Calculated properties

Within HSE06@PBE, F6Li3Mo in Fm-3m, cubic (P = 15 GPa) is found to have a net magnetic moment of 0.30 μB/atom.

Within PBE+U, SrEu2C18 in P4/mmm is found to have a volume of 12.9 Å³/atom.

CrNbO10S2 in P4, tetragonal was studied in PBE (remark: doubtful), where its density of states within about 0.4 eV of the Fermi level equals 0.266 states/eV per atom and its spin polarisation near the Fermi level equals 47.11 %.

Within WC, AlCu2GaO4 in P-3m1, trigonal ((0001) biaxial strain, ε = -3%) (remark: doubtful) is found to have a hole mass (harmonic mean over directions) of 1.813 m_e.

Within PBEsol, Ge6Mn3Ta3Y in P6mm, hexagonal is found to have a density of 9.771 g/cm³, a mean distance to the nearest neighbour of 2.560 Å, a lattice constant a of 5.388 Å, a lattice constant c of 8.329 Å and a mean distance from the Ta site to its 10 nearest neighbours of 2.731 Å.

rock-salt ILi was studied in GW (G0W0@LDA), where its computed band gap equals 5.94 eV. In the lab, it shows a band gap of 5.9 eV.

Within PBE, GaAlP2 in P-4m2 (remark: without LO-TO splitting) is found to have a highest zone-center phonon frequency of 423 cm-1.

Within PBE, kyanite (Al2SiO5) in P-1 (+3% uniaxial strain along [001]) is found to have a mean electron effective mass of 0.40 m_e.

Al4As3P in Pmm2, orthorhombic was studied in SevenNet-l3i5 (machine-learned potential), where its volume equals 22.7 Å³/atom.

CrSe2 in P-3m1, trigonal (+1% [11-20] uniaxial strain) was studied in rVV10, where its net magnetic moment equals 0.74 μB/atom.

anatase-type O2Sn (-3% [110] uniaxial strain) was studied in PBE, where its volume equals 14.5 Å³/atom. Measurements on unstrained O2Sn (P42/mnm) find a volume of 11.91 Å³/atom (diffraction).

Within PBE+U, Ruddlesden–Popper F2Fe2O5Sr3 is found to have a largest spin moment on one atom of 4.160 μB.